crystal & symmetry & case & functional & volume [Å³/atom] & experiment \\
\hline
tetragonal WReO$_6$ & #123 & -3% biaxial strain in the (110) plane & PET-MAD-S 1.6 (machine-learned potential) & 12.9 & - \\
rhombohedral CoCu$_3$ & #166 & - & MACE-MPA-0 (machine-learned potential) & 11.7 & - \\
V$_4$AlC$_3$ MAX phase & #194 & +1.5% biaxial strain in the (0001) plane & PBE & 10.8 & - \\
triclinic Li$_4$GeO$_4$ & #2 & -1% biaxial strain in the (001) plane & PET-OMat-S (machine-learned potential) & 10.0 & unstrained Li4GeO4 (Cmcm): volume 9.60 Å³/atom (diffraction) \\
WMoN2 & P3m1 & +1.5% biaxial strain in the (0001) plane & PBE & 10.4 & - \\
trigonal MgGe$_2$SnTe$_5$ & #156 & - & rev-vdW-DF2 & 28.5 & - \\
Ti2NbCN2 & Amm2 & +0.5% biaxial strain in the (100) plane & PBEsol & 10.0 & - \\
trigonal SiGe & #156 & at 1 GPa & Tersoff (force field) & 21.0 & - \\